First-principles data

Compound, Symmetry, experiment, Theory, Volume [Å³ per atom]
TcI₂Cl₂, "P2/c, no. 13", -, DFT (r2SCAN), 33
PdLi₂Si, "F4̄3m, no. 216", -, DFT (r2SCAN), 13
Al₄Co₄Fe₅Ti₃, "P4̄3m, no. 215", -, DFT (r2SCAN), 12
Sn₄CaCs₂, "C2/c, no. 15", -, DFT (r2SCAN), 44
RbDy2CuSe4, Cmcm, volume 25.94 Å³/atom (diffraction), DFT (PBE), 27
BeC2O, P-6m2, -, DFT (PBE), 12
VCr2Si6, C222, -, DFT (r2SCAN), 12
SiO₂ (silica), "P6₁, no. 169", SiO2 (P3121): volume 12.58 Å³/atom (diffraction), DFT (PBE), 17